Computed values

When tetragonal Cu$_{3}$In (I4/mmm) is calculated with GGA-PBEsol, the V/N is 13.6 Å^3/atom. We ran HISS on rhombohedral Cs$_{3}$KHf$_{4}$Te$_{8}$ (R3m) and found that its V/N is 33.2 Å^3/atom. When monoclinic InAl$_{4}$AsSb$_{3}$P (Cm) is calculated with HSE, the V/N is 27.1 Å^3/atom. We ran MACE-MPA-0 (machine-learned potential) on In2BP3 (I-4m2) and found that its V/N is 20.9 Å^3/atom. We ran SOGGA on monoclinic Pd$_{2}$Au$_{5}$AgHg (Cm) and found that its V/N is 16.4 Å^3/atom. When monoclinic HfH$_{2}$Se$_{2}$ (C2/m) is calculated with r²SCAN, the V/N is 23.5 Å^3/atom. We ran TM on cubic HfTaIr$_{6}$ (Fm$\bar{3}$m) and found that its V/N is 14.9 Å^3/atom. We ran PET-OMat-S (machine-learned potential) on monoclinic BaCoS$_{2}$O$_{8}$ (C2/m) and found that its V/N is 14.6 Å^3/atom. When tetragonal Ni$_{4}$Cu$_{3}$ (I4/mmm) is calculated with r²SCAN, the V/N is 10.9 Å^3/atom. We ran GGA-PBEsol on hexagonal Nb$_{2}$CoAl$_{3}$ (P6$_{3}$/mmc) and found that its V/N is 14.5 Å^3/atom. We ran GGA-PBEsol on tetragonal Mg$_{4}$ScZn$_{5}$ (P4/mmm) and found that its V/N is 17.3 Å^3/atom. We ran PET-OMat-S (machine-learned potential) on orthorhombic Ta$_{2}$Ti$_{2}$Mo$_{5}$ (Fmm2) and found that its V/N is 16.4 Å^3/atom. When hexagonal Hf$_{3}$Zr$_{3}$GaBi$_{2}$ (P$\bar{6}$2m) is calculated with DFT-LDA, the V/N is 21.3 Å^3/atom. When triclinic Zn$_{2}$MnNbO$_{6}$ (P1) is calculated with HSE, the V/N is 10.7 Å^3/atom. We ran GGA-PBEsol on orthorhombic MgZnCdSe$_{2}$Te (Cmc2$_{1}$) and found that its V/N is 27.4 Å^3/atom. When MgHgSi2As4 (Ama2) is calculated with GGA-PBEsol, the V/N is 23.9 Å^3/atom. When triclinic FePt$_{4}$Ni$_{7}$ (P$\bar{1}$) is calculated with GGA-PBEsol, the V/N is 12.2 Å^3/atom. As measured, PdZnF6 (R-3) has a volume of 12.10 Å³/atom (diffraction). We ran WC on rhombohedral PdZnF$_{6}$ (R$\bar{3}$) and found that its V/N is 12.0 Å^3/atom. We ran GFN1-xTB (tight binding) on Nb4Se7S (P3m1) (remark: doubtful: it relaxed to a cell whose proportions differ from the given one's by over 8%) and found that its V/N is 17.1 Å^3/atom. When tetragonal BaLa$_{4}$Mg (P4/mmm) is calculated with SevenNet-l3i5 (machine-learned potential), the V/N is 37.7 Å^3/atom. When tetragonal Zr$_{5}$GaSn$_{2}$ (I4/mcm) is calculated with GGA-PBEsol, the V/N is 20.9 Å^3/atom. When Li2PbGeS2Se2 (P2) is calculated with GGA-PBEsol, the V/N is 21.8 Å^3/atom. When CdZn3S4 (Pmn21) is calculated with GGA-PBEsol, the V/N is 20.5 Å^3/atom. When monoclinic Ni$_{3}$PtSi$_{4}$ (Pm) is calculated with GGA-PBEsol, the V/N is 12.6 Å^3/atom. When ScS (Fm-3m) is measured, the volume is 17.23 Å³/atom (diffraction). We ran r²SCAN+rVV10 on B1 ScS and found that its V/N is 17.6 Å^3/atom. We ran GGA-PBEsol on Sc2Hf3ZrAl6 (Imm2) and found that its V/N is 18.5 Å^3/atom. When FeCoPd2P2 (P-4m2) is calculated with HSE, the V/N is 12.3 Å^3/atom. When tetragonal Mn$_{4}$Fe$_{2}$Pd$_{2}$CoNi$_{3}$ (I4mm) is calculated with r²SCAN, the V/N is 12.9 Å^3/atom. We ran SevenNet-0 (machine-learned potential) on monoclinic Mo$_{4}$WAl (C2/m) and found that its V/N is 15.9 Å^3/atom. We ran HSE on orthorhombic TaTi$_{3}$Si$_{4}$ (Cmc2$_{1}$) and found that its V/N is 14.7 Å^3/atom. We ran GGA-PBEsol on Cs2CoSe2F (P-3m1) and found that its V/N is 23.4 Å^3/atom. We ran r²SCAN on monoclinic Co$_{4}$P$_{4}$TeSe$_{3}$ (Pc) and found that its V/N is 15.3 Å^3/atom.